As measured, IrLi (P-6m2) has a volume of 13.36 Å³/atom (diffraction). Calculations on hexagonal IrLi (space group P6$_3$/mmc, No. 194) with r2SCAN yield a volume per atom of 13.3 Å³/atom. With an independent-particle absorption spectrum (r2SCAN+rVV10, shifted to HSE06's gap), we obtain for monoclinic Br$_4$Cl$_4$ThTi (space group C2, No. 5) a birefringence Δn at 589 nm of 0.085, a refractive index n (λ = 589 nm) of 2.08 and a theoretical offset of the absorption edge above E$_g$ of 0.11 eV. Calculations on KSnSb (space group P63mc) with r2SCAN yield a magnetization M of 0.00 μ_B/atom. With r2SCAN+rVV10, we obtain for Li2ZnSe2 (space group P3m1) a formation energy from the elements of -1.15 eV atom⁻¹. Calculations on cubic SiTaTc$_2$ (space group Fm-3m, No. 225) with r2SCAN yield a magnetization M of 0.00 μ_B/atom. With r2SCAN, we obtain for rhombohedral GaO$_2$Tl (space group R32, No. 155) a magnetization M of 0.00 μ_B/atom. With G0W0@r2SCAN (with r2SCAN's spin-orbit coupling added), we obtain for rhombohedral CaCl$_3$Ga (space group R3c, No. 161) a theoretical min. direct gap (G0W0, incl. SOC) of 6.64 eV and a lowest direct bandgap relative to the fundamental bandgap (one-shot GW with spin-orbit interaction) of 0.12 eV. With r2SCAN, we obtain for BeCrO4 (space group I-4) a density of 2.33 g cm⁻³ and an E$_{coh}$ per atom of 5.22 eV atom⁻¹.